{"compound": "RhCuAl2", "space_group": "P4mm", "system": "-2% biaxial strain in the (001) plane", "method": "BLYP", "volume per atom [Å3/atom]": 14}
{"compound": "Pb3Cd2Se5", "space_group": "C2/m", "system": "+1% biaxial strain in the (001) plane", "method": "GGA-PBEsol", "volume per atom [Å3/atom]": 26}
{"compound": "W2MoHfSi5", "space_group": "Cm", "method": "GGA-PBEsol", "volume per atom [Å3/atom]": 14}
{"compound": "10H-ZnS", "space_group": "P63mc", "system": "-3% biaxial strain in the (10-10) plane", "method": "Stillinger-Weber (force field)", "volume per atom [Å3/atom]": 19, "experimental value": "unstrained ZnS (10-layer polytype, P63mc): volume 19.76 Å³/atom (diffraction)"}
{"compound": "Au2InGaO4", "space_group": "C2/m", "method": "r2SCAN meta-GGA", "volume per atom [Å3/atom]": 13}
{"compound": "Ti2CSi", "space_group": "Pmmn", "method": "r2SCAN meta-GGA", "volume per atom [Å3/atom]": 13}
{"compound": "CaAgAs", "space_group": "P-62m", "method": "GGA-PBE", "volume per atom [Å3/atom]": 22, "experimental value": "volume 21.32 Å³/atom (diffraction)"}
{"compound": "NiB (nickel monoboride)", "space_group": "Pnma", "method": "PET-OMat-S (machine-learned potential)", "volume per atom [Å3/atom]": 8, "experimental value": "NiB (Cmcm): volume 8.02 Å³/atom (diffraction)"}